Simulation summary

Calculations on O7P2V (P2_1) (+2.4% biaxial strain in the (100) plane) with PBEsol+U yield a largest single-site spin moment (m_max) of 1.023 μB.
Calculations on EuIn2Si2 (P4mm) with PBEsol yield a largest single-site spin moment (m_max) of 6.564 μB.
Calculations on Mg2Nb2NiO8 (C2/c) with PBE+U yield a largest single-site spin moment (m_max) of 1.800 μB.
With PBE+U, we obtain for CoMnO8V4 (I-4) a largest single-site spin moment (m_max) of 4.550 μB.
Calculations on Br3CsV (P6_3/mmc) (spins ferromagnetic) with PBE0 yield a largest single-site spin moment (m_max) of 2.659 μB. Experiment gives Br3CsV (P63/mmc) an ordered moment of 1.87 μB (for V, at a low temperature, by neutron scattering).
Calculations on a free-standing 2D crystal of CdCl4Mn (+2.4% biaxial strain in its plane) with PBEsol+U yield a largest single-site spin moment (m_max) of 4.650 μB, a strain energy of 5.722 meV atom⁻¹ and an average in-plane stress (tensile positive) of 0.950 N/m.
Calculations on HfO8Ti2V (Cmm2) (+1% biaxial strain in the (100) plane) with HSEsol yield a largest single-site spin moment (m_max) of 0.978 μB.
Calculations on BrCrLiP (P3m1) (+1.5% biaxial strain in the (0001) plane) with HSE06 yield a largest single-site spin moment (m_max) of 3.285 μB.
Calculations on FeNi2O6Re (R3) with PBE+U yield a largest single-site spin moment (m_max) of 4.160 μB.
With PBE, we obtain for AgCeCuGe2 (I-4m2) (+1% biaxial strain in the (001) plane, other dimensions held) a largest single-site spin moment (m_max) of 0.678 μB, a strain energy of 2.354 meV atom⁻¹ and an average of the two in-plane principal stresses (tension taken as positive) of 1.827 GPa.
With r2SCAN+rVV10, we obtain for CoNa2O4Sn (C2/m) (+1% biaxial strain in the (001) plane) a largest single-site spin moment (m_max) of 2.575 μB.
With r²SCAN, we obtain for F9KNi3Rb2 (P4/mmm) a largest single-site spin moment (m_max) of 1.790 μB.
Calculations on alpha-manganese monotelluride (P6_3/mmc) with PBE yield a largest single-site spin moment (m_max) of 3.988 μB. Experiment gives it an ordered moment of 5 μB (NiAs type, for Mn).
Calculations on HfO4V (P-4m2) with PBE+U yield a largest single-site spin moment (m_max) of 0.932 μB.
Calculations on H2InFeO4 (Pm) with PBE+U yield a largest single-site spin moment (m_max) of 4.177 μB.
Calculations on chromium(III) tantalate (I4_1md) (+2.4% biaxial strain in the (110) plane) with HSE06 yield a largest single-site spin moment (m_max) of 2.902 μB.
Calculations on S6Sn2V (P-3m1) (+3% uniaxial strain along [0001]) with HSE06 yield a largest single-site spin moment (m_max) of 1.191 μB.
With PBE, we obtain for rubidium nickel trichloride (P6_3/mmc) a largest single-site spin moment (m_max) of 1.487 μB. Measurements on it find an ordered moment of 1.3 μB (for Ni, extrapolated to 0 K, neutron diffraction).
With PBE, we obtain for Cu2O8SSe (Amm2) (-1% biaxial strain in the (001) plane) a largest single-site spin moment (m_max) of 0.788 μB.
Calculations on K3Mn2O8V (P-3m1) with PBE+U yield a largest single-site spin moment (m_max) of 2.680 μB.
With r2SCANh, we obtain for caesium nickel chloride (P6_3/mmc) (+2.4% uniaxial strain along [0001]) a largest single-site spin moment (m_max) of 1.641 μB. When unstrained CsNiCl3 (P63/mmc) is measured, the ordered moment is 1.05 μB (for Ni, extrapolated to 0 K).
Calculations on GdSeS (P4/nmm) (+1.12% shear strain between [100] and [001]) with PBE yield a largest single-site spin moment (m_max) of 6.729 μB, a strain energy of 0.308 meV atom⁻¹ and a tangential stress of 0.404 GPa.
With PBE, we obtain for CaCrP (I41md) a largest single-site spin moment (m_max) of 3.220 μB.
With r²SCAN, we obtain for Ba5BiO10V2 (Cm) a largest single-site spin moment (m_max) of 1.700 μB.
With BLYP, we obtain for CoCuTi2 (P4/mmm) (+4.5% shear strain between [100] and [001]) (remark: doubtful) a largest single-site spin moment (m_max) of 0.155 μB.
Calculations on manganese(II) selenate (Cmcm) (spins alternating (001) planes) with SCAN yield a largest single-site spin moment (m_max) of 4.516 μB and an energy relative to the FM-initialized state of -24.54 meV per Mn atom. Measurements on MnSeO4 (α, NiSO4 type, Cmcm) find an ordered moment of 4.76 μB (for Mn, 5 K, neutron diffraction).
Calculations on Cl10Cs6FeZn (I-42m) with PBEsol yield a largest single-site spin moment (m_max) of 3.360 μB.
With r²SCAN, we obtain for K2MnFeF8 (P21/c) a largest single-site spin moment (m_max) of 4.260 μB.
With optB86b-vdW, we obtain for a free-standing 2D crystal of chromium(III) oxide chloride a largest single-site spin moment (m_max) of 2.865 μB.
Calculations on Mn2O8Sb2Sr (R-3) with r²SCAN yield a largest single-site spin moment (m_max) of 4.500 μB.
Calculations on MoPF (P-6m2) with r2SCAN+rVV10 (remark: doubtful) yield a largest single-site spin moment (m_max) of 0.498 μB.
With PBEsol, we obtain for hexagonal Gd2O3 (P-3m1) a largest single-site spin moment (m_max) of 6.759 μB and a relative total energy (Ia-3 phase taken as zero) of 25.64 meV atom⁻¹.